BaPbCo2O6 [P-6m2, hexagonal], NM calculation by PBEsol -> density of states within about 0.2 eV of the Fermi level 1.112 states/eV per atom, energy relative to the ferromagnetic start 110.0 meV per Co atom
MnCo4Fe4 [I4/mmm] by PBEsol (remark: doubtful) -> bulk modulus 173 GPa
C16H14IN3S2 [P1, triclinic], at 4.5 gigapascals by B1WC -> calculated band gap 3.35 eV
nitrogen (N) [P-1, triclinic], at 1 gigapascals by vdW-DF-cx -> hole mass (harmonic mean over directions) 4.417 m_e
Sc2Pt3Pd3 [Pmmm] by LAK -> density of states within about 0.2 eV of the Fermi level 0.741 states/eV per atom
Al6TeO12 [R-3, rhombohedral] by MS2 -> hole mass (harmonic mean over directions) 1.123 m_e
copper antimony disulfide (CuSbS2) [R3m, rhombohedral] by PBEsol -> volume 22.6 Å³/atom; vs lab value: CuSbS2 (Pnma): volume 20.69 Å³/atom (diffraction)
Sn2GeZnSe4 [Pm] by HSE06 -> calculated smallest direct gap 0.681 eV
Fe3Co3Pd2 [Fmmm] by EAM (force field) -> shear modulus (Hill average) 51.50 GPa, Young's modulus (Hill average) 139.7 GPa, Poisson's ratio (Hill average) 0.356, longitudinal speed of sound in a polycrystal 4.979 km/s, transverse speed of sound in a polycrystal 2.351 km/s, elastic Debye temperature 340.2 K
TiRh4Al5 [P4/mmm], -2.25% biaxial strain in the (001) plane by PBEsol -> density of states within about 0.2 eV of the Fermi level 0.316 states/eV per atom, energy relative to the unstrained cell 11.55 meV/atom, mean in-plane stress, positive in tension -5.911 GPa
Ba3SiSe [Imma] by r2SCAN -> density 3.955 g/cm³, mean distance to the nearest neighbour 3.171 Å, lattice constant a 8.486 Å, lattice constant b 12.60 Å, lattice constant c 8.153 Å, mean distance from the Se site to its 6 nearest neighbours 3.224 Å
BaVNiP2 [I-4m2] by PBEsol -> net magnetic moment 0.19 μB/atom
Co2PdSiO4 [Fmm2, orthorhombic], +1.5% equibiaxial strain in (001) by mBEEF -> largest spin moment on one atom 2.527 μB, energy relative to the unstrained cell 1.881 meV/atom, mean in-plane stress, positive in tension 2.193 GPa
LaLu2TaO7 [Cmcm, orthorhombic] by PBEsol -> formation energy -3.49 eV/atom
YWN3 [C2/m, monoclinic] by PBEsol -> volume 14.1 Å³/atom
In7Te [Fm-3m, cubic], -0.75% uniaxial strain parallel to [110] by HSE06 -> calculated band gap 0.00 eV
Mo3Ge [Pm-3m, cubic] by HSE06 -> calculated band gap 0.00 eV; vs lab value: Mo3Ge (Pm-3n): band gap 0 eV (a metal, no gap)
Ca2CrO3Br [P4/nmm, tetragonal] by HISS (remark: not the ground state) -> net magnetic moment 0.43 μB/atom
Fe5B2Si [I4/mcm, tetragonal], +2.4% uniaxial strain parallel to [100] by r2SCAN-L -> net magnetic moment 1.25 μB/atom; vs lab value: unstrained Fe5B2Si (tetragonal Cr5B3 type, I4/mcm): saturation moment per atom 1.133 μB (ceramic, 5 K, SQUID magnetometry)
YRu4Si6 [I-42m], -4.5% uniaxial strain along [110], other dimensions held by TM -> density of states within about 0.4 eV of the Fermi level 0.338 states/eV per atom
Ag2Al [Pmmn, orthorhombic], -1% equibiaxial strain in (001) by HSE06 -> calculated band gap 0.00 eV
Zr2N2Te [Immm, orthorhombic], +2% equibiaxial strain in (001) by SOGGA11 -> volume 19.8 Å³/atom
C6H12N2O4 [P-1, triclinic] by PBEsol+D3 (remark: doubtful: it includes the strain energy of another functional's geometry) -> formation energy -0.59 eV/atom
Al5P3As2 [C2] by MACE-MPA-0+D3(BJ) (machine-learned potential) -> bulk modulus 98 GPa